Calculated properties

## hexagonal InScO₃ (P6₃/mmc, #194)
rev-vdW-DF2 results
remark: doubtful
hole eff. mass (directional harmonic avg.): 0.697 m₀

## tetragonal Ruddlesden-Popper Sr₃Hf₂O₇, under 1.5 GPa pressure
r2SCAN results
ΔV/V: -0.984 %

## Mo₂Te₃S, free-standing 2D crystal, +2.4% equibiaxial in-plane strain
r2SCAN results
remark: without LO-TO splitting
ω_max(Γ): 365 1/cm

## w-BAs
PBE results
theoretical Eg (direct): 2.079 eV
measured: BAs (F-43m): smallest direct gap = 4.12 eV (298 K, ellipsometry)

## orthorhombic BiTaO₄ (Cmmm, #65)
PBE results
E_f: -2.10 eV/atom

## monoclinic YScGa₂N₄ (Cm, #8)
PBE results
shortest N–neighbor distance in the first coordination shell: 1.983 Å
largest N–ligand distance in the first coordination shell: 2.341 Å

## VN (Fm-3m), on the lattice of NbN
RPBE results
net spin moment: 0.70 μB/atom

## wurtzite AlSb
WC results
V/N: 29.6 Å3/atom
measured: AlSb (F-43m): volume = 28.86 Å³/atom (diffraction)

## tetragonal Hf₂ZrTiO₈ (P4̄2m, #111), (001) in-plane biaxial strain of +0.75%
HSE06 results
theoretical band gap: 5.16 eV

## orthorhombic GaAlN₂ (Pmn2₁, #31), under 4 GPa pressure
PBEsol results
static dielectric constant ε0: 9.2

## WMoSSe3 (P3m1)
r2SCAN+D3(BJ) results
theoretical band gap: 0.78 eV

## hexagonal Pd₃Ni₃GeSi₂ (P6̄, #174)
PBE results
a-axis length: 6.232 Å
unit-cell edge length c: 3.509 Å
theoretical density: 8.780 g/cc
avg. NN distance rNN: 2.398 Å